Simulation summary

Compound, Symmetry, System, observed, Method, Calculated band gap [eV]
NaAlSe2, I4/mcm, "(100) surface, 15.1 Å film", -, HSE06, 3.3
RhNi3Si2, Pmc21, "(010) surface, 20.7 Å film", -, HISS, 0.0
Ni4 Pd1, -, "film, in (110) orientation,, approx. thickness: 8 Å, orientation: {210} (parent cubic basis), substitution: Co for outermost Ni", -, HSEsol, 0.0
EuC2, I4/mmm, "(100) surface, 5.7 Å film", -, HSE06, 0.0
CaAu2In2, -, "(100) film, about 9 Å thick (on the ordered crystal's own axes)", -, r2SCAN, 0.0
Ni1 P1 V6, "P3, No. 143", -, -, HSE06, 0.0
B1 S5 Y6, "C2/m, No. 12", -, -, SG4, 0.0
Ta2Pt4Ni3, C2/m, -, -, HSE06, 0.0
molybdenum diphosphide (100) surface, "Cmc21, No. 36", t_film = 7.8 Å, "bulk MoP2 (orthorhombic Cmc21): band gap 0 eV (metallic, no gap)", r2SCAN, 0.0
Ag1 F6 V1 (100) surface, "C2/m, No. 12", t_film = 7.8 Å, -, MS1, 1.2
As1 Ga1 In1 N1 (11-20) surface, "R3m, No. 160", t_film = 7.4 Å, -, r2SCAN, 0.5
La2 Ni3 Si2, -, "film, in (001) orientation,, thickness ≈ 12 Å, indices referred to the ordered cell, Pd substituted for the outermost Ni", -, HSE06, 0.0